Simulation summary

Q: What does PET-OMAD-S (machine-learned potential) give for WO3 in P-421m?
A: The volume is 13.9 Å³/atom.
In the lab, WO3 (P21/c) shows a volume of 13.22 Å³/atom (diffraction).

Q: What does GGA-PBE give for InAlO3 in R3c?
A: The shear modulus (Hill average) is 94.38 GPa, the Young's modulus (Hill average) is 238.4 GPa, the elastic constant C11 is 351.5 GPa, the elastic constant C12 is 142.9 GPa and the elastic constant C13 is 81.37 GPa.

Q: What does PET-MAD-S 1.6 (machine-learned potential) give for W8SiCN6 in Fmm2 (-3% uniaxial deformation along [100])?
A: The volume is 10.8 Å³/atom.

Q: What does GW (G0W0 from PBE) give for wurtzite SiC (wurtzite-type initial configuration)?
A: The theoretical smallest direct gap is 4.973 eV.
When SiC (3C, F-43m) is measured, the smallest direct gap is 6.0 eV (298 K).

Task: estimate the GGA-PBE result for Pb7S6Se in C2/m (-1% uniaxial deformation along [001]).
Answer: theoretical smallest direct gap 0.460 eV

Task: estimate the MEAM (force field) result for Fe2Co3Ni3 in P-4m2 (remark: without LO-TO splitting).
Answer: highest zone-center phonon frequency 301 cm-1

Q: What does DFT-LDA give for SnMoSe4 in P-6m2?
A: The volume is 21.7 Å³/atom.

Task: estimate the r²SCAN result for WMoRu5Ir in Amm2 (+2.4% shear strain between [100] and [001]).
Answer: mean distance to the nearest neighbour 2.655 Å, shortest distance from W to its first shell of neighbours 2.666 Å and longest distance from W to its first shell of neighbours 2.764 Å

Q: What does DFT-LDA give for MgHgCd3S5 in R3m?
A: The hole mass (harmonic mean over directions) is 0.225 m_e.

Task: estimate the GGA-PBEsol result for Ba2MnVO6 in Pmm2.
Answer: lattice constant a 3.915 Å, lattice constant b 7.720 Å, lattice constant c 3.993 Å, density 6.558 g/cm³, mean distance to the nearest neighbour 2.050 Å and shortest distance from Mn to its first shell of neighbours 1.957 Å

Q: What does HSE06@PBE give for In3GaSe2S2 in P3m1 (biaxial ε∥ = -3%, (0001) plane)?
A: The theoretical smallest direct gap is 1.834 eV.

Q: What does GFN1-xTB (tight binding) give for NbWS4 in P-6m2 (biaxial ε∥ = -0.5%, (0001) plane)?
A: The volume is 16.6 Å³/atom.

Task: estimate the PBE+D3(BJ) result for WMoS2Se2 in Cm (biaxial ε∥ = +1%, (100) plane).
Answer: theoretical smallest direct gap 0.940 eV
Experimentally, WMoS2Se2 (alloy, P63/mmc) has an optical gap of 1.74 eV (nanostructure, UV-Vis absorbance).

Task: estimate the HSE06@PBE result for Sb2Se3 in Pnma (+3% uniaxial strain along [010]).
Answer: theoretical band gap 1.10 eV
As measured, unstrained Sb2Se3 (orthorhombic, Pnma) has a band gap of 1.2 eV (0 K, approximate).

Q: What does GGA-PBE give for RbCaBr2I in Pmma (-2.4% uniaxial deformation along [001])?
A: The theoretical smallest direct gap is 3.609 eV.

Task: estimate the PBE0@PBE result for SnS2 in Fd-3m (-1.6% uniaxial deformation along [111]).
Answer: theoretical band gap 2.59 eV
Experimentally, SnS2 (P-3m1) has a band gap of 2.1 eV (n-type).

Task: estimate the GGA-PBEsol result for LiPtIn2 in Fm-3m.
Answer: density of states within about 0.2 eV of the Fermi level 0.250 states/eV per atom and mean Fermi velocity 10.91 10⁵ m/s

Task: estimate the PBE+D3(BJ) result for ZrSnSe4 in C2/m (+2% uniaxial strain along [001], other dimensions held).
Answer: density of states within about 0.2 eV of the Fermi level 0.257 states/eV per atom, energy relative to the unstrained cell 2.497 meV/atom and uniaxial stress, positive in tension 1.673 GPa

Q: What does PET-OMAD-S (machine-learned potential) give for Hg2GeSe4 in Fmm2?
A: The energy relative to the I-4 order is 18.57 meV/atom.

Task: estimate the GGA-PBE result for fluorite TiO2.
Answer: mean electron effective mass 0.75 m_e
When TiO2 (anatase, I41/amd) is measured, the electron mass is 1 m_e (single crystal).

Task: estimate the GFN1-xTB (tight binding) result for Ag3CuI4 in P-43m.
Answer: volume 34.3 Å³/atom

Q: What does MACE-MPA-0+D3(BJ) (machine-learned potential) give for YSc2In2N5 in R-3m (+2% uniaxial deformation along [1-100])?
A: The energy relative to the unstrained cell is 4.379 meV/atom and the uniaxial stress, positive in tension is 5.573 GPa.

Q: What does MACE-MPA-0 (machine-learned potential) give for FeCoCu in P3m1?
A: The bulk modulus is 148 GPa.

Q: What does HSE06@PBE give for hexagonal LaBr3 in P63/m?
A: The theoretical band gap is 5.39 eV.
Measurements on LaBr3 (P63/m) find a band gap of 5.3 eV.